Calculated properties

Al₂GaP₃ (space group P3m1), uniaxially strained by -2.4% along [0001], zero transverse strain; WC; calculated direct gap E_g,dir 1.839 eV
GaInBaTe₄ (space group P4̄2m); DFT-PBEsol; lowest Γ-point phonon frequency excluding acoustic modes (imaginary reported as negative) 28.32 cm⁻¹
Ga₂Te₂BrI (space group Cm); HSE06+D3 (remark: without LO-TO splitting); top zone-centre optical mode 294 cm⁻¹
Al₂NP (space group Pmn2₁), under 3 GPa; DFT-r2SCAN; longest center-to-vertex distance in the Al coordination polyhedron 2.000 Å; volume change -2.299 %
ordered CGe₀.₆Si₀.₄ (space group R3m); DFT-PBEsol; N(E) within ~0.2 eV of E_F 0.173 states/eV per atom
Zn₂Ge₃O₈ (space group C2/m); DFT (LDA); electron effective mass m* 0.26 m_e
Ge₄C (space group R3m); DFT-HSE06; volume per atom 18.4 Å3/atom
alpha-cristobalite SiO₂; HSE06+BSE; E_b^exc of the direct-exciton ground state 1.236 eV; n at 589 nm including e–h interaction 1.540; vs experiment: refractive index 1.487 (low-cristobalite, at 589 nm, 298 K, synthetic, mean index, white light, immersion); SiO2 (α-quartz, P3121): exciton binding energy 0.6 eV (single crystal, approximate, absorption edge minus first exciton peak)
Cd₂ZnMgTe₄ (space group Cm), +3% (010) biaxial strain, out-of-plane dimension fixed; PBEsol+D3(BJ); calculated direct gap E_g,dir 0.696 eV
zinc-blende GaN, (001) in-plane biaxial strain of -1.6%; DFT-r2SCAN; volume per atom 11.3 Å3/atom; vs experiment: unstrained GaN (P63mc): volume 11.52 Å³/atom (diffraction)
brookite TiO2 (space group Pbca), -0.8% uniaxial strain along [001]; DFT-r2SCAN; E_strain 0.440 meV/atom; axial stress under uniaxial loading (tensile positive) -1.773 GPa
Zr2NbVN4 (space group P3m1); TPSS; formation enthalpy -1.35 eV/atom
Ga₂AlZn₃Y₆ (space group Immm), ε_[001] = +2.4%, uniaxial; r2SCAN+D3(BJ)-ATM; volume per atom 22.8 Å3/atom
Ni₅Pt (space group Cmmm), in the CoNi₅ lattice; DFT-HSE06; calculated band gap 0.00 eV
NiS (space group Fm3̄m); RPA@r2SCAN (remark: doubtful: it includes the strain energy of another functional's geometry); formation enthalpy -0.32 eV/atom; vs experiment: NiS (millerite, R3m): formation enthalpy -82 kJ/mol (298.15 K)
K₃F₂Br (space group Immm), ε_[100] = +1.5%, uniaxial; DFT-HSE06; volume per atom 26.1 Å3/atom
Ca3PbS4 (space group P4/mmm), at 8 GPa; DFT-r2SCAN; lowest Γ-point phonon frequency excluding acoustic modes (imaginary reported as negative) 51.46 cm⁻¹
ordered In₀.₂Al₀.₈Sb (space group I4̄); DFT-r2SCAN; formation enthalpy -0.26 eV/atom
Ga₂MgSe₄ (space group I4̄); SevenNet-0 (machine-learned potential); volume per atom 26.2 Å3/atom
AsPO4 (space group Cmcm); DFT-HSE06 (remark: doubtful: it includes the strain energy of another functional's geometry); formation enthalpy -1.77 eV/atom
Cu2ScInW4O16 (space group C2); rMS-RPBEl (remark: doubtful: it includes the strain energy of another functional's geometry); ΔE_mix vs. C2/c CuInW₂O₈ and C2/c CuScW₂O₈ 0.335 meV/atom
AlCuTi₂ (space group Amm2), in the Sc₂CuAl lattice; vdW-DF3-opt2; N(E) within ~0.2 eV of E_F 1.441 states/eV per atom; average Fermi velocity 1.843 10⁵ m/s
Pd₃Ti₂Mg (space group P4/mmm); DFT-PBEsol; B_0 141 GPa
TaWVC3 (space group R3); DFT-r2SCAN; calculated band gap 0.00 eV
SnCsSb (space group P3m1); DFT-r2SCAN; formation enthalpy -0.43 eV/atom
Mo₅W (space group P3̄m1); DFT-HSE06; volume per atom 15.5 Å3/atom
Ca₂SeH₂ (space group P3̄m1); DFT-r2SCAN; hole effective mass (harmonic mean over directions) 0.489 m_e
Ba4Tl3InP4 (space group Cm); DFT-PBEsol (remark: doubtful); mean high-frequency relative permittivity 13.40; zero-frequency electronic refractive index (directional average) 3.661
LaRbS₂ (space group P3̄m1); RS-DDH; calculated direct gap E_g,dir 4.352 eV
Zn₄S₂SeTe (space group Amm2); DFT-r2SCAN; volume per atom 22.5 Å3/atom
AlGa₄Sb₄As (space group Imm2); DFT-HSE06 (remark: doubtful); electron effective mass m* 0.15 m_e
Ag2InGaO4 (space group P-3m1); M06-HF; calculated band gap 9.51 eV